Computed values

1. BaZnF4 (Cmc2_1), (010) facet, d_slab = 7.3 Å: B3LYP theoretical smallest direct gap 7.154 eV
2. BiSb3S3Te3 (Cm), two-dimensional structure, layer count 2: LDA theoretical smallest direct gap 0.407 eV
3. In5GaP6 (P31m), (10-10) facet, d_slab = 6.2 Å: PW91 theoretical smallest direct gap 1.413 eV
4. t-HfO2, (100) facet, d_slab = 5.3 Å: PBE0@PBE theoretical smallest direct gap 4.826 eV; vs measured: bulk HfO2 (monoclinic, P21/c): smallest direct gap 5.61 eV (powder, 300 K, diffuse reflectance)